Q: What does GGA-PBEsol give for the (1 0 0) surface plane of tetragonal USbS (P4/nmm) (6.0 Å thick film)?
A: The WF is 3.92 eV.

Task: estimate the GGA-PBEsol result for tetragonal CaRuRhAs2 (I-4m2).
Answer: B_0 97 GPa

Q: What does EAM (force field) give for the (100) surface of NiAgCu5 (I4mm) (3.9 Å film)?
A: The γ_surf is 1.65 J/m2.

Q: What does GGA-PBEsol give for the (11-20) surface plane of rhombohedral Ti2Mo3 (R-3m) (8.8 Å thick film)?
A: The density of states within about 0.2 eV of the Fermi energy is 1.002 states/eV per atom.

Q: What does AM05 give for orthorhombic CuFeCoSnGe (Pmma)?
A: The computed VBM–CBM gap is 0.00 eV.

Task: estimate the HSE12s result for the (10-10) surface plane of hexagonal Y3PtPd2In3 (P-62m) (6.6 Å thick film).
Answer: computed VBM–CBM gap 0.00 eV

Task: estimate the GGA-PBEsol result for Ni substituting for Pt in Ir2Pt (P-3m1) (1 in 9).
Answer: substitution energy E_sub -0.21 eV

Task: estimate the r²SCAN result for rhombohedral GeSi7C7Sn (R3m).
Answer: heat of formation 0.06 eV per atom

Q: What does HSE06+D3(BJ) give for a neutral Bi vacancy (site 1 of 3) in Sc2Bi3SbTe9 (P1) (30-atom cell)?
A: The computed largest energy gap near the Fermi level is 0.778 eV and the computed HOMO-LUMO gap is 0.000 eV.

Q: What does r2SCAN+rVV10 give for Nb substituting for Ti in TiMnTe4 (P-3m1) (1 in 4)?
A: The lattice constant a is 3.808 Å, the lattice parameter c is 12.95 Å, the mean dopant-site bond length (CN = 6) is 2.806 Å and the per-atom volume change ΔV/V_0 is 0.039 %.

Task: estimate the SCAN result for Mg2Si (Fm-3m).
Answer: mean atomic volume 21.0 Å³ per atom
In the lab, it shows a volume of 21.34 Å³/atom (diffraction).

Q: What does WC give for C substituting for N in Ti2GaN (P63/mmc) (25% C)?
A: The density of states within about 0.4 eV of the Fermi energy is 0.428 states/eV per atom.

Q: What does GGA-PBEsol give for orthorhombic PtAu5Cu6 (Immm)?
A: The heat of formation is -0.08 eV per atom.

Q: What does r²SCAN give for monoclinic W4S6TeSe (Pm) (remark: doubtful: it includes the strain energy of another functional's geometry)?
A: The heat of formation is -0.74 eV per atom.

Q: What does r²SCAN give for Na substituting for Ca in CaCl2 (Pbcn) (1 in 8)?
A: The net magnetic moment of the simulation cell (spin only) is 1 Bohr magnetons and the largest local magnetic moment (spin contribution) is 0.128 Bohr magnetons.

Q: What does r²SCAN give for orthorhombic V5Ge (Cmmm)?
A: The lattice constant a is 4.131 Å, the unit-cell parameter b is 12.30 Å, the lattice parameter c is 3.145 Å, the calculated density is 6.801 g/cc, the mean nearest-neighbor separation is 2.557 Å and the minimum atomic pair distance r_min is 2.528 Å.

Q: What does SCAN give for a neutral Ti vacancy (site 2 of 2) in TiSi2C3 (Cm) (48-atom cell)?
A: The computed largest energy gap near the Fermi level is 0.761 eV and the computed HOMO-LUMO gap is 0.761 eV.

Task: estimate the r²SCAN result for the neutral point defect v_Mg in orthorhombic Ca2MgSbBi (Cmc21) (relative to the pure elements, supercell of 30 atoms).
Answer: formation energy E_f 2.19 eV

Q: What does HSE give for the (11-20) surface plane of hexagonal Ba2AgAuAs2 (P-6m2) (6.8 Å thick film)?
A: The IP is 3.86 eV.

Task: estimate the HSE result for the (1 1 0) surface plane of orthorhombic InGeI3 (Cmcm) (16.5 Å thick film) (remark: doubtful: the cells may differ in a second way, such as a distortion that only some of them made, so their differences needn't come from the stated change).
Answer: conduction band minimum below the vacuum level 3.55 eV

Task: estimate the r²SCAN result for orthorhombic PbSnSeTe (Pmm2).
Answer: mean atomic volume 31.4 Å³ per atom

Task: estimate the HSE03 result for the point defect Ta_Ti (next to 1 Pd and 13 Ti) in tetragonal Ti4Pd (I4/mmm) (1 in every 20 substituted).
Answer: density of states within about 0.4 eV of the Fermi energy 0.908 states/eV per atom

Task: estimate the r²SCAN result for orthorhombic Cr2Pd3Pt3 (Fmmm).
Answer: B_0 195 GPa

Q: What does GGA-PBEsol give for the (1 0 0) surface plane of tetragonal Pt8Ni (I4/mmm) (8.2 Å thick film)?
A: The WF is 5.40 eV.